Calculated properties

Task: estimate the TASK result for MnPS3 in C2/m (+2.4% biaxial strain in the (001) plane, other dimensions held).
Answer: highest spin moment of any atom 4.450 μB
In experiments on unstrained MnPS3 (C2/m), the ordered moment is 4.43 μB (for Mn, by neutron diffraction).

Task: estimate the AM05 result for potassium mercury arsenide (KHgAs) in P6₃mc.
Answer: average volume per atom 32.9 A^3/atom
Experiment gives KHgAs (P63/mmc) a volume of 29.24 Å³/atom (diffraction).

Task: estimate the PET-MAD-S 1.6 (machine-learned potential) result for OsSeTe in Pmn2₁.
Answer: E_f -0.18 eV/atom

Q: What does r²SCAN give for α-calcium fluoride (uniaxially strained by +1.5% along [110])?
A: The total energy per atom referenced to zero strain is 0.772 meV atom⁻¹ and the uniaxial tensile stress (negative in compression) is 1.522 GPa.

Task: estimate the PBE result for tungsten(VI) oxide in Cmcm (remark: doubtful).
Answer: mean nearest-neighbour distance 1.823 Å and shortest O–X distance (X in the first shell) 1.794 Å

Task: estimate the LDA result for intermetallic WMo₇ in P2/m.
Answer: calculated E_gap 0.00 eV

Q: What does PBE+D3(BJ) give for Nb2W2Se7Te in Cm (-1.5% biaxial strain in the (100) plane)?
A: The a-axis length is 26.20 Å, the b-axis lattice constant is 3.331 Å, the c is 5.766 Å, the density ρ is 8.345 g/cm3, the mean nearest-neighbour distance is 2.557 Å and the shortest Te–X distance (X in the first shell) is 2.719 Å.

Task: estimate the GFN1-xTB (tight binding) result for Ge₅Si₇ in P3m1 (remark: doubtful: the gap is so narrow that the bands may be inverted).
Answer: hole effective mass (harmonic mean over directions) 0.199 mₑ

Task: estimate the MS2 result for zirconium orthosilicate in F-43m.
Answer: calculated smallest valence-to-conduction band gap at the same k-point 5.235 eV

Q: What does rVV10 give for tantalum vanadium carbide (Ta₂VC₃) in Immm?
A: The average DOS within approximately ±0.2 eV of the Fermi level is 0.433 states/eV per atom.

Task: estimate the rev-vdW-DF2 result for molybdenum bromide (MoBr₆) in Im-3m (remark: doubtful).
Answer: hole effective mass (harmonic mean over directions) 2.392 mₑ

Q: What does SevenNet-0 (machine-learned potential) give for intermetallic Pd₂NiSn in Pmmn?
A: The bulk modulus B is 162 GPa.